Calculated properties

crystal	symmetry	system	method	remark	result	experimental value
monoclinic Bi4Sb2SeTe8	Cm	freestanding sheet, 2 layers	HSE06+D3(BJ)	doubtful	electron affinity (EA) 4.51 eV	-
Sc2Rh4ZnSn	R-3m	(10-10) surface, 6.4 Å film	HSE06	-	electronic density of states near the Fermi level (within about 0.2 eV) 0.347 states/eV per atom	-
monoclinic FeTi2Si2	C2/m	-	PBEsol	-	minimum optical phonon frequency ω_min at the Γ point (imaginary modes negative) 146.1 cm-1	-
monoclinic Cd4OSe2S	Pc	-	SevenNet-l3i5+D3(BJ) (machine-learned potential)	-	atomic volume 24.2 Å³ per atom	-
tetragonal PtPd2In	P4/mmm	-	AM05	doubtful: it includes the strain energy of another functional's geometry	heat of formation -0.40 eV/atom	-
tetragonal PtCu2Al	I-4m2	neutral Pt vacancy defect (Vac_Pt), 32-atom cell, from the pure elements	r²SCAN	-	formation energy 2.47 eV	-
monoclinic Hf2Te(100) slab	C2/m	22.6 Å film	rev-vdW-DF2	doubtful: it includes the strain energy of another functional's geometry	surface energy 1.01 J/m^2	-
rammelsbergite (nickel diarsenide)	Pnnm	(100)-oriented surface, 9.5 Å film	r²SCAN	-	surface energy 1.32 J/m^2	-
HgZnSTe	Cm	-	PBEsol	-	heat of formation -0.30 eV/atom	-
TiMoAl4	-	slab cut parallel to the (001) plane, about 12 Å thick ({001} on the underlying tetragonal axes), with Ni for the outermost Ti	MS1	-	work function 4.19 eV	-
Mn2Ga2Ge	P-3m1	(10-10) surface, 7.1 Å film	HSE06	doubtful: it includes the strain energy of another functional's geometry	surface energy 0.82 J/m^2	-
cubic PdNi7	Fm-3m	neutral antisite Ni on the Pd sublattice (Ni_Pd), 32-atom cell	PBEsol	-	electronic density of states near the Fermi level (within about 0.4 eV) 1.532 states/eV per atom; spin polarisation near the Fermi level -64.36 %; largest on-site spin moment 0.704 μB	-
rhombohedral AuCrTe2(10-10) slab	R-3m	10.3 Å film	HSE06	-	theoretical E_gap 0.00 eV	-
tetragonal Mg2Pt6B	P4/mmm	neutral Mg vacancy defect (Vac_Mg), 36-atom cell	HSE06	-	electronic density of states near the Fermi level (within about 0.4 eV) 0.463 states/eV per atom	-
NiV2Se6	C2/m	S substituting for Se (site 2 of 3), 1 in 18	PET-MAD-S 1.6 (machine-learned potential)	doubtful: it includes the strain energy of another functional's geometry	substitutional energy -0.29 eV	-
tetragonal CaCuBN	P4/nmm	neutral B vacancy defect (Vac_B), 32-atom cell	rev-vdW-DF2	-	electronic density of states near the Fermi level (within about 0.4 eV) 0.262 states/eV per atom	-
Cs2LiFeCl6	-	slab cut parallel to the (110) plane, about 14 Å thick, with I for the outermost Cl	PBEsol	-	mean distance to the closest neighbouring atom 2.640 Å; distance between the outermost atomic planes 14.92 Å; minimum distance d_min from a substitution site to any atom in the rest of the slab 2.728 Å	-
Heusler ZrNi2Ga(110) slab	Fm-3m	10.7 Å film	rev-vdW-DF2	-	work function 4.08 eV	-
monoclinic Ca2AuGe2	C2/m	Ti on the Ca site (Ti_Ca) (11-fold site), 1 in 12	r²SCAN	-	substitutional energy 1.82 eV	-
monoclinic Li2HgHF6	C2/m	neutral F vacancy defect (Vac_F) (next to 1 Hg and 2 Li), 30-atom cell	HSE06	-	electronic density of states near the Fermi level (within about 0.4 eV) 0.153 states/eV per atom	-
tetragonal MoCr4(100) slab	I4/m	9.7 Å film	BEEF-vdW	-	electronic density of states near the Fermi level (within about 0.2 eV) 1.000 states/eV per atom	-
tetragonal Y5PtS4	I4/mmm	neutral Y vacancy defect (Vac_Y) (next to 1 Pt and 5 S), 30-atom cell	PBEsol	-	mean outward displacement of first-shell atoms from the defect site 0.033 Å; maximum atomic displacement in the host lattice 0.114 Å	-
tetragonal YFe4As2(100) slab	P4_2/mnm	10.7 Å film	HSE06	-	theoretical E_gap 0.00 eV	-
orthorhombic HfNbZr2Ti4As4	Amm2	-	r²SCAN	-	electronic density of states near the Fermi level (within about 0.4 eV) 0.575 states/eV per atom; isotropic shear modulus μ (Hill approximation) 68.41 GPa; E_Hill 178.5 GPa; energy of mixing ΔE_mix (reference states: HfZrTi2As2 and NbZrTi2As2, both in space group Cmcm) -2.913 meV atom⁻¹; Poisson's ratio (Voigt–Reuss–Hill average) 0.305; speed of sound (longitudinal, polycrystalline) 5.661 km/s	-
triclinic bismuth niobate (BiNbO4)	P-1	Si on the O site (Si_O) (site 6 of 8), 1 in 16	r2SCANh	-	theoretical widest band gap in the vicinity of the Fermi level 1.559 eV; theoretical ε(lowest unoccupied) − ε(highest occupied) 1.559 eV	BiNbO4 (P-1): optical gap 3.36 eV (at an unstated temperature, by diffuse reflectance, on a polycrystal)
orthorhombic YCoAl2(001) slab	Cmcm	7.0 Å film	PBEsol	-	electronic density of states near the Fermi level (within about 0.2 eV) 0.546 states/eV per atom	-
monoclinic Ta2PdSe6	C2/m	neutral Ta vacancy defect (Vac_Ta), 27-atom cell, from the pure elements	HSE06	doubtful: it includes the strain energy of another functional's geometry	formation energy 5.81 eV	-
Sr2Ir2CuSi3	Amm2	-	r2SCAN+SOC	-	electronic density of states near the Fermi level (within about 0.2 eV) 0.418 states/eV per atom	-
monoclinic Al5P3As2(100) slab	C2	4.4 Å film	r²SCAN	-	work function 4.83 eV	-
Ca2VO4	-	slab cut parallel to the (010) plane, about 14 Å thick (on the ordered crystal's own axes)	HSE06	-	electron affinity (EA) 1.21 eV	-
monoclinic ZrNbNiP(010) slab	P2_1/m	7.1 Å film	LDA	-	electronic density of states near the Fermi level (within about 0.2 eV) 1.020 states/eV per atom	-
cubic NaTl2AlF6	Fm-3m	-	PET-MAD-S 1.6 (machine-learned potential)	-	speed of sound (longitudinal, polycrystalline) 3.490 km/s; polycrystalline shear wave velocity 1.816 km/s; Debye characteristic temperature from elastic data 249.4 K	-